Calculated properties

## FH$_4$K$_5$ (space group R$\bar{3}$m, no. 166), under +3.6% shear between [0001] and [11$\bar{2}$0]
r²SCAN+D3(BJ) results
computed band gap: 3.90 eV

## AlInP$_2$ (space group Pmn2$_1$, no. 31)
PBE0 results
computed band gap: 2.96 eV
experiment: Al0.5In0.5P (alloy, F-43m): smallest direct gap = 2.69 eV (film, 5 K)

## potassium niobate (space group R$\bar{3}$, no. 148)
DD-r²SCANH results
computed band gap: 6.83 eV

## CMo$_3$NZr (space group Imm2, no. 44)
SCAN results
computed band gap: 0.00 eV

## Y2SiMoO8 (space group I-4), +2.4% biaxial strain in the (001) plane, other dimensions held
DFT-LDA results
computed band gap: 2.26 eV

## spinel cadmium indate (space group Fd$\bar{3}$m, no. 227)
CAM-B3LYP results
computed band gap: 5.49 eV

## rubidium pentafluoroantimonate (space group Cmcm, no. 63)
TPSSh results
computed band gap: 5.79 eV

## iridium (space group R$\bar{3}$m, no. 166)
HISS results
computed band gap: 0.00 eV
experiment: Ir (Fm-3m): band gap = 0 eV (a metal, no gap)

## InRbSe (space group P2$_1$/m, no. 11)
hybrid DFT (HSE06) results
computed band gap: 0.37 eV

## RuCoNiAl3 (space group P4mm), +1% biaxial strain in the (001) plane
HSE12 results
computed band gap: 0.00 eV

## KLiS$_2$Sn (space group C2/m, no. 12), under 1 GPa
hybrid DFT (HSE06) results
computed band gap: 2.42 eV

## Ge$_7$Si (space group I$\bar{4}$2m, no. 121)
hybrid DFT (HSE06) results
computed band gap: 0.81 eV

## ZrHfSe2Te2 (space group P2/m), on the lattice of ZrTiSe2Te2
HSE06+D3(BJ) results
computed band gap: 0.00 eV

## zinc telluride (space group P6$_3$mc, no. 186), under 1 GPa
DFT-LDA results
computed band gap: 1.44 eV
experiment: ZnTe (cubic, F-43m) at ambient pressure: band gap = 2.28 eV (300 K, direct)

## AlB$_2$Ga$_2$P$_5$ (space group Cm, no. 8)
DFT (r2SCAN) results
computed band gap: 0.82 eV

## RbIrS2 (space group R3m)
DFT-LDA results
computed band gap: 1.15 eV